- rutile-type silica, (100)-oriented surface, 18.9 Å thick layer: HSEsol electron affinity χ 3.49 eV; vs measured: SiO2 (phase not stated): electron affinity = 0.9 eV
- wurtzite indium antimonide, (10-10)-oriented surface, 4.0 Å thick layer: r²SCAN electron affinity χ 3.63 eV; vs measured: InSb (F-43m): electron affinity = 4.59 eV
- InAlPAs (space group #160), (11-20)-oriented surface, 4.1 Å thick layer: HSE06@PBE electron affinity χ 3.35 eV
- WSSe (space group #12), sheet, 2 layers thick: PBE+D3(BJ) electron affinity χ 3.79 eV
- Zn3S2Se (space group #156), (11-20)-oriented surface, 7.7 Å thick layer: DFT-LDA electron affinity χ 3.98 eV
- GaAlO3 (space group #161), (11-20)-oriented surface, 7.3 Å thick layer: GGA-PBEsol electron affinity χ 4.80 eV
- InGaAlAs3 (space group #44), (100)-oriented surface, 4.1 Å thick layer: GGA-PBE electron affinity χ 3.48 eV
- rock-salt ScN (space group Fm-3m), (001) surface, 6.7 Å film: GGA-PBE electron affinity χ 3.39 eV
- Ga2Al2P3Cl3, (100) film, about 10 Å thick (on the ordered crystal's own axes): GGA-PBEsol electron affinity χ 4.21 eV
- Ga8Te3SeS4, sheet: HSE (remark: doubtful) electron affinity χ 3.55 eV
- alpha-Ga2O3 (space group R-3c), (0001) surface, 9.1 Å film: HSE06@PBE electron affinity χ 3.90 eV; vs measured: Ga2O3 (C2/m): electron affinity = 4 eV (approximate)
- ordered Sb2Se1.5S1.5 (space group #31), sheet, 2 layers thick: r2SCAN+D3(BJ) electron affinity χ 4.21 eV